- FrCs4HBr4 [I4/m, tetragonal], +1.5% uniaxial strain along [100]: DFT-r2SCAN computed bandgap energy 3.30 eV
- Al3As2Sb [P3m1, trigonal], +2% biaxial strain in the (0001) plane: DFT-r2SCAN cell volume per atom 25.8 Å³ per atom
- Cs2LaAgI6 (cesium lanthanum silver iodide) [P-3m1, trigonal]: DFT-PBEsol computed E_g^dir 2.407 eV
- ScZrNi4Al2 [P-6m2]: r2SCAN+rVV10 density of states within about 0.2 eV of the Fermi energy 0.717 states/eV per atom
- CsAgO2 [Pmmm]: DFT-HSE06 formation enthalpy -0.45 eV/atom
- SnPtS2Se2 [P-3m1, trigonal], +2% biaxial strain in the (0001) plane, other dimensions held: rVV10 density of states within about 0.2 eV of the Fermi energy 0.175 states/eV per atom, E(ε) − E(0) 9.485 meV/atom, direction-averaged in-plane stress σ_ip (positive for tension) 3.188 GPa
- Cd3Mg2S4Te [R3m, rhombohedral]: TM computed bandgap energy 0.73 eV
- pyrochlore Lu2Ge2O7 [Fd-3m, cubic]: DFT-r2SCAN cell volume per atom 10.7 Å³ per atom [lab value: Lu2Ge2O7 (P41212): volume = 12.43 Å³/atom (diffraction)]
- IrPtSn4 [P4/mmm], +1.6% biaxial strain in the (001) plane, other dimensions held: PET-OMat-S (machine-learned potential) minimum optical phonon frequency ω_min at the Γ point (imaginary modes negative) 70.28 1/cm
- SrRu2Si2 (strontium ruthenium silicide) [I4/mmm, tetragonal]: DFT-r2SCAN crystal density 6.264 g/cm3, mean distance to the closest neighbouring atom 2.551 Å, a 4.245 Å, lattice parameter c 10.18 Å, Ru-site bond length averaged over the 4 nearest neighbours 2.360 Å
- Cd2Hg2ZnSe5 (cadmium mercury zinc selenide) [Cm, monoclinic], +1.5% biaxial strain in the (001) plane, other dimensions held: PET-OMAD-S (machine-learned potential) E(ε) − E(0) 4.251 meV/atom, direction-averaged in-plane stress σ_ip (positive for tension) 1.620 GPa
- intermetallic Ta2NbWRu2 [Cmmm, orthorhombic], at 20 GPa: DFT-PBEsol minimum optical phonon frequency ω_min at the Γ point (imaginary modes negative) 115.3 1/cm
- Y3NbO7 (yttrium niobium oxide) [Cmcm, orthorhombic]: r2SCAN+D3(BJ)-ATM directionally averaged hole effective mass (harmonic mean) 2.045 m_e
- CaMnSi2O6 [R-3, rhombohedral], -2% uniaxial strain along [11-20]: DFT-r2SCAN maximum site-projected spin moment 4.420 μ_B, E(ε) − E(0) 1.820 meV/atom, σ_uniaxial (tensile > 0) -2.262 GPa
- ordered GaSb0.75As0.25 [P3m1, trigonal]: DFT-PBEsol density of states within about 0.2 eV of the Fermi energy 0.036 states/eV per atom
- ordered AlAs0.8Sb0.2 [I-4m2, tetragonal]: PET-MAD-S 1.6 (machine-learned potential) Hill shear modulus 37.07 GPa, Hill-averaged Young's modulus 93.24 GPa, elastic stiffness coefficient c11 119.4 GPa, elastic stiffness coefficient c12 25.31 GPa, elastic stiffness coefficient c13 47.66 GPa, elastic stiffness coefficient c33 97.25 GPa
- La2AlInO6 [P21/c]: MACE-MPA-0+D3(BJ) (machine-learned potential) minimum optical phonon frequency ω_min at the Γ point (imaginary modes negative) 91.01 1/cm
- FeCd2Ag [P4/mmm]: DFT-r2SCAN density of states within about 0.2 eV of the Fermi energy 0.483 states/eV per atom, mean Fermi velocity ⟨v_F⟩ 6.084 10⁵ m/s, spin polarization around the Fermi energy -40.72 %, Hill shear modulus 18.34 GPa, Hill-averaged Young's modulus 51.62 GPa, elastic stiffness coefficient c11 164.6 GPa
- ordered Ba0.25Sr0.75O [Pm-3m, cubic], -1% biaxial strain in the (001) plane: HISS (remark: without LO-TO splitting) highest phonon wavenumber at q = 0 (without LO–TO splitting) 330 1/cm
- B2 IrAl [Pm-3m, cubic], -1.5% uniaxial strain along [001]: DFT-HSE06 computed bandgap energy 0.00 eV
- BaSi2 (barium silicide) [P6/mmm, hexagonal], +0.5% uniaxial strain along [11-20]: DFT-HSE06 minimum optical phonon frequency ω_min at the Γ point (imaginary modes negative) -118.7 1/cm
- intermetallic CrRh2 [Cmcm, orthorhombic]: DFT-PBEsol formation enthalpy -0.12 eV/atom
- InCdBiCl6 (indium cadmium bismuth chloride) [P312, trigonal]: DFT-r2SCAN (remark: without LO-TO splitting) highest phonon wavenumber at q = 0 (without LO–TO splitting) 246 1/cm
- CsSrP [P4/nmm]: SCAN cell volume per atom 38.9 Å³ per atom